Simulation summary

HSE06 run on ordered In0.5Ga0.5P0.5Sb0.5 in No. 156, biaxially strained by -2% in the (0001) plane finished: calculated band-gap energy = 0.00 eV
LDA run on CaSrSi in No. 216 finished: direction-averaged hole mass mh (harmonic mean) = 0.485 m0, Hill shear modulus = 20.77 GPa, polycrystalline Young's modulus (Hill) = 52.53 GPa, C11 = 78.30 GPa, C12 = 16.65 GPa
SG4 run on BeO in No. 176, P = 6 GPa finished: calculated band-gap energy = 6.74 eV [measured: BeO (wurtzite, P63mc) at ambient pressure: band gap 10.6 eV]
PBEsol run on Ga5PtZr3 in No. 189 finished: density of electronic states g(E) within roughly 0.2 eV on either side of the Fermi level = 0.546 states/eV per atom, Hill shear modulus = 66.39 GPa, polycrystalline Young's modulus (Hill) = 171.8 GPa, C11 = 206.5 GPa, C12 = 95.61 GPa, C13 = 107.5 GPa
r2SCAN+rVV10 run on In2AlCo4Ge in No. 47, under biaxial strain of +4.5% in the (001) plane, other dimensions fixed finished: density of electronic states g(E) within roughly 0.2 eV on either side of the Fermi level = 0.524 states/eV per atom, degree of spin polarisation around EF = -22.67 %, highest spin magnetic moment among all atomic sites = 1.101 Bohr magnetons, strain energy = 53.00 meV/atom, direction-averaged in-plane stress σip (positive for tension) = 12.44 GPa
PBEsol run on ordered Ba0.5Sr1.5SnS4 in No. 5 finished: B0 = 30 GPa
rVV10 run on SeO2 in P42/mbc, +0.75% shear strain between [110] and [001] finished: strain energy = 0.007 meV/atom, shearing stress = 0.020 GPa
r²SCAN run on TaRu5Si4 in P4/mmm, +0.75% biaxial strain in the (110) plane finished: density of electronic states g(E) within roughly 0.2 eV on either side of the Fermi level = 0.351 states/eV per atom, direction-averaged in-plane stress σip (positive for tension) = 2.810 GPa
r²SCAN run on VZrTi2Ge2 in No. 115, biaxially strained by -1% in the (001) plane (remark: without LO-TO splitting) finished: maximum zone-center phonon frequency (no LO-TO splitting) = 336 cm⁻¹
HISS run on CoZrF6 in R-3, at 3 GPa finished: highest spin magnetic moment among all atomic sites = 2.751 Bohr magnetons
HISS run on InIrFeHf in No. 216 (remark: doubtful) finished: calculated smallest valence-to-conduction band gap at the same k-point = 1.345 eV
TASK run on Ni3Fe2Mn in No. 10 finished: density of electronic states g(E) within roughly 0.2 eV on either side of the Fermi level = 0.585 states/eV per atom, degree of spin polarisation around EF = -55.96 %, highest spin magnetic moment among all atomic sites = 3.668 Bohr magnetons
HSEsol run on Hf2Si in No. 140, biaxially strained by +1.2% in the (001) plane finished: density of electronic states g(E) within roughly 0.2 eV on either side of the Fermi level = 0.328 states/eV per atom, strain energy = 5.156 meV/atom, direction-averaged in-plane stress σip (positive for tension) = 3.729 GPa
HSE03 run on InNbTaC in No. 187 finished: density of electronic states g(E) within roughly 0.2 eV on either side of the Fermi level = 0.362 states/eV per atom
r²SCAN run on Ge3Si2C in P3m1 finished: V/N = 18.2 Å^3/atom
MACE-MPA-0 (machine-learned potential) run on MoLa6O12 in No. 148, biaxially strained by +1.5% in the (10-10) plane finished: V/N = 16.5 Å^3/atom